SrTl2MoWO8 in R3m
functional: HSE06
ρ_calc: 6.346 g/cc
average nearest-neighbor distance: 1.960 Å
unit cell dimension a: 6.146 Å
lattice parameter c: 21.70 Å
mean bond length between the Sr site and its 6 nearest neighbours: 2.612 Å

Sr3Pb2O7 in Cmcm
functional: r2SCAN
ρ_calc: 6.965 g/cc
average nearest-neighbor distance: 2.231 Å
unit cell dimension a: 20.83 Å
lattice parameter b: 6.084 Å
lattice parameter c: 5.940 Å
mean bond length between the Pb site and its 6 nearest neighbours: 2.170 Å

Cu9InSn2 in P-6m2
functional: PBEsol
ρ_calc: 8.634 g/cc
average nearest-neighbor distance: 2.554 Å
unit cell dimension a: 2.915 Å
lattice parameter c: 24.15 Å
mean bond length between the Cu site and its 12 nearest neighbours: 2.747 Å

Mg8SeTe7 in Fmm2
functional: r2SCAN
ρ_calc: 3.707 g/cc
average nearest-neighbor distance: 2.729 Å
unit cell dimension a: 9.042 Å
lattice parameter b: 18.09 Å
lattice parameter c: 12.78 Å
mean bond length between the Mg site and its 4 nearest neighbours: 2.770 Å

Ag7In in Fmmm
functional: r2SCAN
ρ_calc: 10.15 g/cc
average nearest-neighbor distance: 2.907 Å
unit cell dimension a: 5.884 Å
lattice parameter b: 8.255 Å
lattice parameter c: 11.72 Å
mean bond length between the In site and its 12 nearest neighbours: 2.939 Å

Hf2SnGeO8 in Cmmm
functional: r2SCAN
ρ_calc: 8.086 g/cc
average nearest-neighbor distance: 1.974 Å
unit cell dimension a: 6.636 Å
lattice parameter b: 6.700 Å
lattice parameter c: 6.247 Å
mean bond length between the Sn site and its 6 nearest neighbours: 2.073 Å

TaWC2 in Imm2
functional: r2SCAN
ρ_calc: 14.77 g/cc
average nearest-neighbor distance: 2.209 Å
unit cell dimension a: 2.969 Å
lattice parameter b: 11.42 Å
lattice parameter c: 5.158 Å
mean bond length between the C site and its 6 nearest neighbours: 2.233 Å

Cu2HgSnSSe3 in Aem2
functional: r2SCAN
ρ_calc: 6.184 g/cc
average nearest-neighbor distance: 2.395 Å
unit cell dimension a: 8.168 Å
lattice parameter b: 8.240 Å
lattice parameter c: 11.42 Å

Fe5Co2Ge in I4/mmm
functional: PBEsol
ρ_calc: 8.619 g/cc
average nearest-neighbor distance: 2.452 Å
unit cell dimension a: 5.782 Å
lattice parameter c: 5.415 Å
mean bond length between the Co site and its 8 nearest neighbours: 2.452 Å

thortveitite (Sc2Si2O7) in C2/m
functional: HSE06
ρ_calc: 3.391 g/cc
average nearest-neighbor distance: 1.707 Å
unit cell dimension a: 6.494 Å
lattice parameter b: 8.513 Å
lattice parameter c: 4.688 Å
lattice parameter β (conventional cell): 102.8 degrees
measured: density 3.39 g/cm³, a = 6.503, b = 8.498, c = 4.682 Å (structure refinement, on the paper's own axes)

Cs2KYBr6 in Fm-3m, +2.4% biaxial strain in the (001) plane
functional: HSE06
ρ_calc: 3.335 g/cc
average nearest-neighbor distance: 3.112 Å
shortest center-to-vertex distance in the K coordination polyhedron: 3.126 Å
d_max from K to its first coordination shell: 3.269 Å
(001) out-of-plane strain: -0.625 %

TeSeO4 in Pmm2
functional: rev-vdW-DF2
ρ_calc: 4.799 g/cc
average nearest-neighbor distance: 1.819 Å
measured: TeSeO4 (Cc): density 4.927 g/cm³ (X-ray diffraction)

Mo3Ir2Ni in P-6m2
functional: r2SCAN
ρ_calc: 14.17 g/cc
average nearest-neighbor distance: 2.680 Å
unit cell dimension a: 2.746 Å
lattice parameter c: 13.12 Å
mean bond length between the Ir site and its 12 nearest neighbours: 2.744 Å

Ta2AuAg in Pmma
functional: r2SCAN
ρ_calc: 15.70 g/cc
average nearest-neighbor distance: 2.789 Å
unit cell dimension a: 4.814 Å
lattice parameter b: 4.819 Å
lattice parameter c: 6.078 Å
mean bond length between the Ta site and its 14 nearest neighbours: 3.037 Å

Ti3GaC in Pm-3m, -3% biaxial strain in the (001) plane
functional: r2SCAN
ρ_calc: 5.505 g/cc
average nearest-neighbor distance: 2.195 Å
shortest center-to-vertex distance in the Ti coordination polyhedron: 2.011 Å
d_max from Ti to its first coordination shell: 2.101 Å
(001) out-of-plane strain: 1.353 %

Fr4CaP2 in R-3m
functional: r2SCAN
ρ_calc: 4.407 g/cc
average nearest-neighbor distance: 3.288 Å
unit cell dimension a: 6.482 Å
lattice parameter c: 30.88 Å
mean bond length between the Ca site and its 2 nearest neighbours: 2.697 Å

WRe2S6 in P-6m2
functional: r²SCAN+D3(BJ)
ρ_calc: 7.359 g/cc
average nearest-neighbor distance: 2.392 Å
unit cell dimension a: 3.233 Å
lattice parameter c: 18.66 Å
mean bond length between the Re site and its 6 nearest neighbours: 2.379 Å

NaErTe2 in R-3m
functional: PBEsol
ρ_calc: 6.065 g/cc
average nearest-neighbor distance: 3.088 Å
unit cell dimension a: 4.352 Å
lattice parameter c: 22.31 Å
mean bond length between the Er site and its 6 nearest neighbours: 3.049 Å

PdCu4In3 in P3m1
functional: r2SCAN
ρ_calc: 8.660 g/cc
average nearest-neighbor distance: 2.608 Å
unit cell dimension a: 3.059 Å
lattice parameter c: 16.68 Å
mean bond length between the Pd site and its 12 nearest neighbours: 2.817 Å

Ni2Co2PtAl5 in C2/m
functional: PBEsol
ρ_calc: 7.750 g/cc
average nearest-neighbor distance: 2.461 Å
unit cell dimension a: 12.43 Å
lattice parameter b: 4.050 Å
lattice parameter c: 5.032 Å
lattice parameter β (conventional cell): 107.0 degrees

Cs2CuIrBr6 in Fm-3m
functional: r2SCAN
ρ_calc: 5.765 g/cc
average nearest-neighbor distance: 2.796 Å
unit cell dimension a: 10.49 Å
mean bond length between the Br site and its 2 nearest neighbours: 2.622 Å

CoNi in Pm-3m
functional: r2SCAN
ρ_calc: 8.902 g/cc
average nearest-neighbor distance: 2.424 Å
unit cell dimension a: 2.800 Å
closest interatomic contact involving nickel: 2.424 Å

CuAg in P2_1/m
functional: PBEsol
ρ_calc: 10.12 g/cc
average nearest-neighbor distance: 2.632 Å
unit cell dimension a: 2.732 Å
lattice parameter b: 4.432 Å
lattice parameter c: 4.646 Å
lattice parameter β (conventional cell): 91.06 degrees
measured: CuAg (amorphous): density 9.75 g/cm³ (metallic glass)

HfW2Se4Te2 in P3m1
functional: r²SCAN+rVV10
ρ_calc: 8.796 g/cc
average nearest-neighbor distance: 2.664 Å
unit cell dimension a: 3.363 Å
lattice parameter c: 21.54 Å
mean bond length between the Hf site and its 6 nearest neighbours: 2.906 Å

Co2Ni2IrAl5 in P2/m
functional: r2SCAN
ρ_calc: 7.748 g/cc
average nearest-neighbor distance: 2.472 Å
unit cell dimension a: 6.416 Å
lattice parameter b: 2.917 Å
lattice parameter c: 6.440 Å
lattice parameter β (conventional cell): 90.39 degrees

Ge6PbSe8 in R-3
functional: r²SCAN+rVV10
ρ_calc: 5.456 g/cc
average nearest-neighbor distance: 2.543 Å
unit cell dimension a: 9.616 Å
lattice parameter c: 14.54 Å
mean bond length between the Pb site and its 6 nearest neighbours: 3.046 Å

VSi in P2_13
functional: r2SCAN
ρ_calc: 5.020 g/cc
average nearest-neighbor distance: 2.377 Å
unit cell dimension a: 4.711 Å
mean bond length between the Si site and its 13 nearest neighbours: 2.704 Å

WIr7 in Fm-3m
functional: r2SCAN
ρ_calc: 22.01 g/cc
average nearest-neighbor distance: 2.732 Å
unit cell dimension a: 7.728 Å
mean bond length between the Ir site and its 12 nearest neighbours: 2.732 Å

La2AsTe in P63/mmc
functional: PBEsol
ρ_calc: 6.461 g/cc
average nearest-neighbor distance: 3.076 Å
unit cell dimension a: 4.345 Å
lattice parameter c: 15.10 Å
mean bond length between the La site and its 6 nearest neighbours: 3.145 Å

Mo2Ag2CoAl3 in P4mm
functional: r2SCAN
ρ_calc: 7.534 g/cc
average nearest-neighbor distance: 2.667 Å
unit cell dimension a: 3.770 Å
lattice parameter c: 8.490 Å
mean bond length between the Co site and its 12 nearest neighbours: 2.750 Å

CaHgAs in P6_3/mmc
functional: PBEsol
ρ_calc: 7.384 g/cc
average nearest-neighbor distance: 2.935 Å
unit cell dimension a: 4.775 Å
lattice parameter c: 7.189 Å
mean bond length between the Hg site and its 3 nearest neighbours: 2.757 Å

HgTe in P63/mmc, at 2 GPa
functional: PBEsol
ρ_calc: 8.523 g/cc
relative change in volume ΔV/V_0: -4.891 %
measured: HgTe (zincblende, F-43m) at ambient pressure: density 8.12 g/cm³ (calculated from unit cell)